First-principles data

Compound & Space group & System & Theory & Remark & Formation enthalpy [eV atom⁻¹] & lab value \\
\hline
Nb₃WMo₃ & R3m, no. 160 & - & DFT-LDA & doubtful: it includes the strain energy of another functional's geometry & 0.33 & - \\
BaSrTi₂S₆ & P6̄m2, no. 187 & - & DFT (PBEsol) & - & -1.67 & - \\
KLaHf₂O₆ & Fm3̄m, no. 225 & - & r2SCAN meta-GGA & doubtful: it includes the strain energy of another functional's geometry & -3.55 & - \\
CoAgCu₂ & R3m, no. 160 & - & DFT (PBE) & doubtful: it includes the strain energy of another functional's geometry & 0.24 & - \\
LuNbN₂Br₂ & - & nanosheet & MACE-MPA-0 (machine-learned potential) & - & -1.44 & - \\
WGe2SiO8 & P3 & - & LAK & doubtful: it includes the strain energy of another functional's geometry & -2.04 & - \\
Ag₆GeMoS₈ & Pm, no. 6 & - & DFT (PBEsol) & - & -0.25 & - \\
ScAlO₃ (scandium aluminate) & R32, no. 155 & - & r2SCAN meta-GGA & - & -3.49 & - \\
PdFe2Pt4Ni5 & Pmm2 & - & r2SCAN meta-GGA & doubtful: it includes the strain energy of another functional's geometry & -0.16 & - \\
orthorhombic PdS2 & Pbca & - & optB88-vdW & - & -0.40 & formation enthalpy = -78 kJ/mol (give or take 0.044, at 298 K) \\
AsTaO₄ & Cmmm, no. 65 & - & PW91 & doubtful: it includes the strain energy of another functional's geometry & -2.04 & - \\
W2AlN3 & P-6m2 & - & SevenNet-0 (machine-learned potential) & - & -0.43 & - \\
Sn₂Si₄C₃Ge₃ & P3m1, no. 156 & - & rev-vdW-DF2 & - & 0.34 & - \\
Ti₂NbMoS₈ & C2/m, no. 12 & - & DFT (PBEsol) & - & -1.08 & - \\
TiPtNi2Si8 & Cmmm & - & r2SCAN meta-GGA & doubtful: it includes the strain energy of another functional's geometry & -0.26 & - \\
PdAuSn₈ & C222, no. 21 & - & DFT-LDA & - & -0.21 & - \\
TiMoS₂Se₂ & P3m1, no. 156 & - & PBE+D3(BJ) & - & -0.98 & - \\
Sr₂SnTiO₆ & Fm3̄m, no. 225 & - & PW91 & doubtful: it includes the strain energy of another functional's geometry & -2.69 & - \\
Ba2SrZr3O9 & P4/mmm & - & DFT (PBEsol) & doubtful: it includes the strain energy of another functional's geometry & -3.37 & - \\
HfW₂Mo₃C₆ & P3m1, no. 156 & - & revTPSS & doubtful: it includes the strain energy of another functional's geometry & -0.23 & - \\
B₃NPAs & P3m1, no. 156 & - & DFT (PBE) & doubtful: it includes the strain energy of another functional's geometry & 0.00 & - \\
Cs₂RbMnF₆ & I4/mmm, no. 139 & - & PBE+U & - & -2.99 & - \\
TaNbAl₆ & C2/m, no. 12 & - & DFT (PBEsol) & doubtful: it includes the strain energy of another functional's geometry & -0.37 & - \\
PbSO4 & Pmn21 & - & SevenNet-0 (machine-learned potential) & - & -1.49 & PbSO4 (BaSO4 type, Pnma): formation enthalpy = -219.9 kcal/mol (298 K) \\
HfZrN₂ & P4/mmm, no. 123 & - & DFT (PBE) & - & -1.72 & - \\
IrPdNi₂Si₄ & Pm, no. 6 & - & BLYP & - & -0.37 & - \\
TaWCo₆ & P6̄m2, no. 187 & - & DFT (PBEsol) & - & -0.21 & - \\
W2TiVO8 & Cm & - & revTPSS & doubtful: it includes the strain energy of another functional's geometry & -2.14 & - \\
L12 MnNi₃ & Pm3̄m, no. 221 & - & MACE-MPA-0 (machine-learned potential) & - & -0.13 & - \\
Cs₂PtC₂ & P3̄m1, no. 164 & - & r2SCAN meta-GGA & - & -0.23 & - \\
Ag₂In₂SnSb & P4̄m2, no. 115 & - & RPBE & - & 0.06 & - \\
HfMoC & Pnma & - & r2SCAN meta-GGA & doubtful: it includes the strain energy of another functional's geometry & -0.47 & - \\